[r²SCAN] HfPd8Ga2 (space group C2/m): ε2^inter(0.5 eV) = 87, ε2^inter(0.75 eV) = 54, ε2^inter(1 eV) = 40, ε2^inter(1.25 eV) = 30, ε2^inter(1.5 eV) = 23, ε2^inter(2 eV) = 19
[r²SCAN] intermetallic Mg5Au6 (space group Immm): Fermi-level density of states g(EF) in the presence of SOC = 0.28 per eV per atom
[r²SCAN] Cs2RbFe(CN)6 (space group P21/c): Curie point = 0.21 K, mean-field ordering temperature = 0.31 K, TCW = 0.31 K, width of the magnon spectrum = 0.25 meV
[r²SCAN] CuIn5S8 (copper indium sulfide) (space group C2): computed E_gap = 0.7 eV [experiment: CuIn5S8 (alloy, Fd-3m): band gap = 1.35 eV (0 K, intrinsic resistivity and Hall effect)]